Within TPSS, CdMgSTe (R3m) is found to have an average electron effective mass of 0.16 m_0.
Within DFT-PBE, orthorhombic MgO2Zn (Pmmn) (+1.2% [001] uniaxial strain) is found to have a calculated VBM–CBM gap of 1.81 eV. Measurements on Mg0.5Zn0.5O (alloy) find a band gap of 4.5 eV (film, metastable solid solution).
orthorhombic Rb2S3 (Cmc21) was studied in DFT-PBEsol, where its V/N equals 29.2 Å3/atom. In the lab, Rb2S3 (Cmc21) shows a volume of 30.28 Å³/atom (diffraction).
Within rev-vdW-DF2, orthorhombic CoO2SSb (Pmm2) (remark: not the ground state) is found to have a ΔH_f of -0.61 eV atom⁻¹.
Within DFT-PBE, monoclinic Mo7N8W (Cm) (external pressure of 6 GPa) is found to have a distance from tungsten to the furthest atom in its first coordination sphere of 2.168 Å and a volume strain ε_V of -1.748 %.
trigonal CNbTa (P-3m1) was studied in PET-OMat-S (machine-learned potential), where its shear modulus (VRH average) equals 97.51 GPa, its VRH Young's modulus equals 254.9 GPa, its elastic constant C11 equals 400.2 GPa, its elastic constant C12 equals 116.6 GPa, its elastic constant C13 equals 132.9 GPa and its elastic constant C33 equals 419.5 GPa.
orthorhombic ClF3 (Cmc21) was studied in r2SCAN+rVV10 (remark: doubtful: it relaxed to a cell whose proportions differ from the given one's by over 8%), where its V/N equals 13.7 Å3/atom. Experiment gives ClF3 (P21/c) a volume of 16.09 Å³/atom (diffraction).
orthorhombic CLi (Immm) was studied in GLLB-SC, where its calculated VBM–CBM gap equals 5.87 eV.
Within mBJ, orthorhombic Ge2HfO8Sn (Cmm2) is found to have an average electron effective mass of 0.36 m_0.
Within PET-OMat-S (machine-learned potential), rhombohedral GaInN2 (R3m) (under biaxial strain of +2.25% in the (0001) plane, other dimensions fixed) is found to have an energy relative to the unstrained structure of 13.53 meV atom⁻¹ and a mean in-plane stress σ_∥ (positive = tensile) of 6.620 GPa.
tetragonal InN2Sc (P4/mmm) was studied in DFT-PBEsol (remark: without LO-TO splitting), where its highest phonon wavenumber at q = 0 (without LO–TO splitting) equals 510 cm⁻¹.
A 2D sheet of MoS3 was studied in DFT-PBEsol, where its average nearest-neighbor distance equals 2.190 Å, its thickness d from the bottommost to the topmost atom equals 6.136 Å, its a-axis length equals 4.447 Å, its lattice parameter b equals 7.552 Å and its mean first-shell distance ⟨R⟩ for the S site equals 2.265 Å.